First-principles data

crystal & space group & case & expt. & theory & remark & result \\
\hline
rock-salt LaP & Fm-3m & - & volume 27.18 Å³/atom (diffraction) & PET-OMAD-S (machine-learned potential) & - & mean atomic volume 27 Å3/atom \\
calcium carbide-I & I4/mmm & - & CaC2 (P-1): volume 16.32 Å³/atom (diffraction) & PET-OMAD-S (machine-learned potential) & - & mean atomic volume 15 Å3/atom \\
AuAg2Pd & P-6m2 & - & - & DFT-PBEsol & - & calculated electronic band gap 0.0 eV \\
ScInAlN₃ & P3m1 & - & - & MACE-MPA-0 (machine-learned potential) & - & min. optical phonon freq. at Γ (imag. as negative) 120.3 cm⁻¹ \\
diyttrium carbide & R3̄m & +1.5% isotropic strain within the (0001) plane & - & DFT (r2SCAN) & doubtful & Drude plasma energy ħω_p averaged over directions 2.049 eV; intraband plasma frequency ω_p (E ∥ ab) 2.358 eV \\
NiCuAl & P3m1 & - & - & DFT-PBE & - & heat of formation -0.2 eV per atom \\
antiperovskite potassium auride oxide & - & -0.5% isotropic strain within the (001) plane & - & DFT-PBEsol & doubtful & direction-averaged hole mass m_h (harmonic mean) 1.918 mₑ \\
ordered Ga₀.₂₅Al₀.₇₅N & P3m1 & - & - & PET-OMat-S (machine-learned potential) & - & directionally averaged lattice thermal conductivity κ_L at 300 K 136.2 W/m-K; κ_L (⊥ c, 300 K) 168.4 W/m-K; c-axis lattice thermal conductivity at 300 K 71.63 W/m-K; average κ_L at 300 K (isotopically pure) 141.4 W/m-K \\